First-principles data

rhombohedral SrCaPt3Zn (space group R3m, No. 160) was studied in PBEsol, where its volume per atom equals 18.7 Å^3/atom. Within SG4, B1 yttrium nitride (+3.6% shear, axes [001] and [110]) (remark: without LO-TO splitting) is found to have an ω_max(Γ) of 203 cm⁻¹. Within PBEsol, Y2IrNi3 (space group R-3m) is found to have an elastic constant C33 of 250.5 GPa, an elastic constant C44 of 59.14 GPa, a Poisson's ratio (Hill) of 0.333, a longitudinal acoustic velocity (polycrystalline average) of 4.863 km/s, a polycrystalline shear wave velocity of 2.432 km/s and an elastic-constant Debye temperature TD of 326.4 K. Within mBEEF, cubic HfRu3B (space group Pm-3m, No. 221) is found to have a ΔHf of -0.53 eV per atom. Within RPA@r2SCAN, rhombohedral sodium antimony disulfide (space group R3m, No. 160) is found to have a ΔHf of -0.77 eV per atom. tetragonal PdNiSn (space group P4/nmm, No. 129) was studied in AM05 (remark: without LO-TO splitting), where its ω_max(Γ) equals 240 cm⁻¹. Within r2SCAN-L, tetragonal Hf2ZnNi3Al2 (space group P-4m2, No. 115) is found to have a volume per atom of 14.3 Å^3/atom. Sr4SiGeO8 (space group F222) was studied in r2SCAN+D3(BJ)-ATM, where its ε(0) equals 8.3. Within r2SCAN, tetragonal Mg2SiTe4 (space group I-42m, No. 121) is found to have a volume per atom of 34.7 Å^3/atom. tetragonal Cd3Zn2Te5 (space group I-4m2, No. 119) was studied in PET-MAD-S 1.6 (machine-learned potential), where its volume per atom equals 32.4 Å^3/atom. Within HSE06, hexagonal barium disilicide (space group P6/mmm, No. 191) (-0.5% uniaxial deformation along [11-20]) (remark: without LO-TO splitting) is found to have an ω_max(Γ) of 447 cm⁻¹. When BaSi2 (orthorhombic, Pnma) is measured, the highest zone-centre phonon is 486 cm⁻¹ (film, Raman microscopy). rhombohedral SrCaTi2O6 (space group R3, No. 146) was studied in rigid-ion Morse (force field), where its volume per atom equals 13.0 Å^3/atom.